DFT results

According to PBEsol, Cd3Zn2Te5 (Imm2) has a me* of 0.06 m₀. At the PBEsol level, Al2AsSb (Pmm2) shows an average volume per atom of 25.8 Å³ per atom. According to PBEsol, HgPbS2 (Cm, monoclinic) has a formation enthalpy of -0.25 eV atom⁻¹. According to r²SCAN, Pt2Si (diplatinum silicide) (P4/nmm, tetragonal) has an average volume per atom of 15.0 Å³ per atom. When Pt2Si (I4/mmm) is measured, the volume is 15.49 Å³/atom (diffraction). At the PET-OMAD-S (machine-learned potential) level, ordered PdAl0.5In1.5 (Pn-3m, cubic) shows an average volume per atom of 20.4 Å³ per atom. At the r2SCAN+D3(BJ) level, In2Ga2SSe3 (Pm) (-3% biaxial strain in the (001) plane) shows a maximum first-shell S–neighbour separation r_max of 2.538 Å and a strain component in the direction normal to (001) of 1.825 %. According to PBEsol, BeZn2S3 (Imm2, orthorhombic) (at 6 GPa) has an average volume per atom of 16.4 Å³ per atom. According to r2SCAN+D3(BJ), ordered Na0.5Li0.5CaAs0.5P0.5 (Pmm2, orthorhombic) (1 + 1 superlattice) has a frequency of the highest optical mode at Γ in the computed cell of 321.6 cm⁻¹. According to PET-OMat-S (machine-learned potential), Ge5Sn (Imm2) has a κl,avg (300 K) of 20.51 W/m·K and an isotopically pure lattice thermal conductivity κ_pure at 300 K, averaged over x, y and z of 22.09 W/m·K. At the HSE06 level, ordered MgS0.2Se0.2Te0.6 (R3m, rhombohedral) shows a lowest q = 0 optical phonon frequency ν_opt (minus sign if imaginary) of 29.42 cm⁻¹. According to PBEsol, Ba2SnNbO6 (Fm-3m, cubic) has a Poisson's ratio νH in the Hill approximation of 0.298, a longitudinal acoustic velocity (polycrystalline average) of 5.844 km/s, an isotropic aggregate VS of 3.134 km/s and a Debye temperature (elastic) of 424.9 K. According to PBEsol, ordered Rb0.5Na0.5Ag2AuS2 (C2/m, monoclinic) has a direction-averaged hole mass mh (harmonic mean) of 0.479 m₀, a Hill-averaged shear modulus GH of 7.12 GPa, an aggregate Young's modulus Y (VRH) of 18.56 GPa, a frequency of the highest optical mode at Γ in the computed cell of 358.0 cm⁻¹, a Poisson's ratio νH in the Hill approximation of 0.304 and a longitudinal acoustic velocity (polycrystalline average) of 2.099 km/s.